{"formula": "ordered ZnS0.75Se0.25", "sg": "No. 156", "case": "+2% [0001] uniaxial strain", "xc": "LDA", "mean transverse strain [%]": -0.481}
{"formula": "ZrSnS2Se2", "sg": "No. 156", "xc": "LDA", "remark": "doubtful: the gap is so narrow that the bands may be inverted", "hole mass (harmonic mean over directions) [m_e]": 0.564}
{"formula": "Cs2PbSnI6", "sg": "No. 83", "xc": "PET-OMat-S (machine-learned potential)", "energy of formation [eV per atom]": -1.12}
{"formula": "In2Al5P7", "sg": "No. 119", "xc": "PBEsol", "energy of formation [eV per atom]": -0.46}
{"formula": "AlBNP", "sg": "No. 187", "xc": "LDA", "remark": "doubtful: the gap is so narrow that the bands may be crossed or inverted", "theoretical smallest direct gap [eV]": 0.421}
{"formula": "CoNi2Si6", "sg": "No. 63", "xc": "LDA", "volume [Å³ per atom]": 12.5}
{"formula": "anatase TiO2", "sg": "I41/amd", "case": "-3% biaxial strain in the (110) plane", "xc": "LDA (VWN)", "remark": "doubtful", "hole mass (harmonic mean over directions) [m_e]": 1.347, "experimental value": "unstrained TiO2 (anatase, I41/amd): hole mass 0.8 m_e"}
{"formula": "wurtzite ZnS", "sg": "No. 186", "xc": "PBE", "energy of formation [eV per atom]": -0.80, "experimental value": "ZnS (zinc blende, F-43m): formation enthalpy -49.2 kcal/mol (298 K)"}
{"formula": "Li2TaSbO6", "sg": "No. 148", "xc": "PBE", "hole mass (harmonic mean over directions) [m_e]": 2.270, "shear modulus (Hill average) [GPa]": 102.5, "Young's modulus (Hill average) [GPa]": 249.6, "elastic constant C11 [GPa]": 271.1, "elastic constant C12 [GPa]": 57.39}
{"formula": "MgZnO2", "sg": "R-3m", "case": "-4.5% biaxial strain in the (0001) plane", "xc": "r2SCAN", "energy relative to the unstrained cell [meV/atom]": 51.56, "mean in-plane stress, positive in tension [GPa]": -20.43}
{"formula": "Sr3Cr2O6", "sg": "No. 167", "xc": "PBE+U", "net moment [μB per atom]": 0.00}
{"formula": "Au3Sn", "sg": "No. 187", "xc": "LDA", "lowest optical phonon at the zone centre (negative if imaginary) [cm⁻¹]": 30.85}
{"formula": "Li4Rh2HgPb", "sg": "No. 160", "xc": "MACE-MPA-0 (machine-learned potential)", "volume [Å³ per atom]": 16.3}
{"formula": "C16 Zr2Ni", "sg": "I4/mcm", "case": "+1.5% biaxial strain in the (100) plane", "xc": "EAM (force field)", "energy relative to the unstrained cell [meV/atom]": 2.024, "mean in-plane stress, positive in tension [GPa]": 1.240}
{"formula": "ordered TaMoS2.5Se1.5", "sg": "No. 6", "case": "+1% (001) biaxial strain, out-of-plane dimension fixed", "xc": "PBE", "remark": "doubtful", "density of states within about 0.4 eV of the Fermi level [states/eV per atom]": 0.449}
{"formula": "BaPbZr2O6", "sg": "No. 8", "xc": "MACE-MPA-0+D3(BJ) (machine-learned potential)", "remark": "doubtful", "lowest optical phonon at the zone centre (negative if imaginary) [cm⁻¹]": -38.25}
{"formula": "CaMgTi2O6", "sg": "Imm2", "xc": "PBEsol", "volume [Å³ per atom]": 10.6}
{"formula": "SrNbO3", "sg": "No. 221", "case": "at 20 gigapascals", "xc": "r2SCAN", "lattice constant a [Å]": 3.922, "density [g/cm³]": 6.289, "mean distance to the nearest neighbour [Å]": 2.124, "mean distance from the Nb site to its 6 nearest neighbours [Å]": 1.961, "experimental value": "SrNbO3 (cubic perovskite, Pm-3m) at ambient pressure: a = 4.023 Å"}
{"formula": "cubic SrTiO3", "sg": "No. 221", "case": "-0.5% (001) biaxial strain", "xc": "r2SCAN", "theoretical band gap [eV]": 2.33, "experimental value": "unstrained SrTiO3 (Pm-3m): band gap 3.2 eV (powder, photoelectrochemical photocurrent spectrum)"}
{"formula": "rock salt TlI", "xc": "PET-OMat-S (machine-learned potential)", "volume [Å³ per atom]": 45.1, "experimental value": "TlI (Pm-3m): volume 36.99 Å³/atom (diffraction)"}
{"formula": "ordered In0.5Al0.5Sb", "sg": "No. 216", "xc": "PBE", "volume [Å³ per atom]": 33.4}
{"formula": "Pb3S2Se", "sg": "No. 10", "xc": "r2SCAN", "remark": "doubtful", "hole mass (harmonic mean over directions) [m_e]": 0.118}
{"formula": "Ta3C2Si", "sg": "No. 194", "xc": "PBEsol", "density [g/cm³]": 13.04, "mean distance to the nearest neighbour [Å]": 2.267, "lattice constant a [Å]": 3.127, "lattice constant c [Å]": 17.89, "mean distance from the Ta site to its first shell of neighbours [Å]": 2.200}
{"formula": "ordered SnS0.5Se1.5", "sg": "No. 6", "case": "+2.4% [001] uniaxial strain", "xc": "optB86b-vdW", "volume [Å³ per atom]": 25.6}
{"formula": "GeSi2N4", "sg": "P21/m", "xc": "PBEsol", "energy of formation [eV per atom]": -0.85}
{"formula": "ScGaAl2O6", "sg": "R3", "case": "+4.5% biaxial strain in the (0001) plane", "xc": "HSEsol", "theoretical band gap [eV]": 4.83}
{"formula": "InNbS4", "sg": "No. 82", "xc": "MACE-MPA-0 (machine-learned potential)", "remark": "without LO-TO splitting", "top optical phonon [cm⁻¹]": 400}
{"formula": "WSSe", "sg": "R3m", "xc": "rev-vdW-DF2", "theoretical smallest direct gap [eV]": 1.743, "experimental value": "WSSe (alloy, P63/mmc): optical gap 1.77 eV (1 layer, micro-photoluminescence peak)"}
{"formula": "Mg2Pb", "sg": "No. 225", "case": "at 1.5 gigapascals", "xc": "PBEsol", "theoretical band gap [eV]": 0.00}
{"formula": "Te-I", "case": "-1.5% [11-20] uniaxial strain", "xc": "PBEsol", "remark": "without LO-TO splitting", "top optical phonon [cm⁻¹]": 125, "experimental value": "unstrained Te (trigonal, P3121): highest zone-centre phonon 140 cm⁻¹ (300 K, Raman scattering)"}
{"formula": "Hf2S3Se", "sg": "P3m1", "xc": "HSEsol", "theoretical smallest direct gap [eV]": 2.123}
{"formula": "ordered In0.5Ga0.25Al0.25O", "sg": "No. 187", "xc": "MACE-MPA-0 (machine-learned potential)", "bulk modulus [GPa]": 131}